DFT results

Calculations on gamma-PtBi₂ with PBE yield a DOS within ~0.2 eV of E_F of 0.402 states/eV per atom.
With PBE, we obtain for NiAs-type MnSe (P63/mmc) (+1% biaxial strain in the (0001) plane) a largest atomic spin magnetic moment of 3.957 μB, a strain energy E_s of 0.941 meV/atom and a ⟨σ_∥⟩ (tension positive) of 1.073 GPa.
Calculations on β1-SiNi₃ with PBE yield a formation energy per atom of -0.45 eV/atom. In experiments on SiNi3 (Pm-3m), the formation enthalpy is -35.5 kcal/mol (β', cubic).
Calculations on the W-Mo-Co compound W₃Mo₃Co₇ (R3m) with LDA yield a magnetic moment of 0.06 μ_B/atom.
Calculations on a 2D form of SrBi₂Te₄ (strontium bismuth telluride) with PBEsol yield an EA of 4.46 eV.
With PBEsol, we obtain for the Fe-Pd-Pt-Ni compound Fe₅Pd₂PtNi₂ (P4mm) a DOS within ~0.2 eV of E_F of 0.713 states/eV per atom, a degree of spin polarisation around E_F of -52.74 % and a largest atomic spin magnetic moment of 2.886 μB.
With MACE-MPA-0 (machine-learned potential), we obtain for SnZn₂O₃ (tin zinc oxide) (P3m1) a formation energy per atom of -1.36 eV/atom.
Calculations on Ag3Sb (Pmm2) (-0.5% biaxial strain in the (001) plane) with PBEsol yield a lattice parameter a of 3.137 angstrom, a b-axis length of 4.660 angstrom, a lattice constant c of 5.136 angstrom, a theoretical density of 9.851 g/cm3, a mean nearest-neighbor separation of 2.895 angstrom and a min. Sb–1NN distance of 2.925 angstrom. As measured, Ag3Sb (Pmm2) has a = 2.979, b = 4.813, c = 5.215 Å (diffraction, on the paper's own axes). As measured, unstrained Ag3Sb (dyscrasite, Pmm2) has a density of 9.74 g/cm³.
Calculations on AgGaO2 (P3m1) with r²SCAN (remark: doubtful) yield a DOS within ~0.2 eV of E_F of 0.107 states/eV per atom.
With r²SCAN, we obtain for Ni3Au3Sn2 (R-3m) (+1.5% biaxial strain in the (11-20) plane) a volume per atom of 16.3 Å3/atom.
With GW (G0W0@PBEsol), we obtain for 4H-SiC ((0001) in-plane biaxial strain of +3%) a calculated band gap of 2.80 eV. As measured, unstrained SiC (4H, P63mc) has a band gap of 3.26 eV (below 5 K).
With PBE, we obtain for Mg₃ZnO₄ (magnesium zinc oxide) (R3̄m) (remark: doubtful: it includes the strain energy of another functional's geometry) a formation energy per atom of -2.33 eV/atom.